How well do first-principles methods describe C9H11ClN2O (P-1)?

Volume. In the lab it is 10.41 Å³/atom (293 K, diffraction). Calculations give 10 Å³/atom with HSE06+D3, 9.792 Å³/atom with rVV10, 9.66 Å³/atom with r2SCAN+rVV10, 9.74 Å³/atom with r2SCAN+D3(BJ) and 9.483 Å³/atom with PET-OMAD-S+D3(BJ) (machine-learned potential).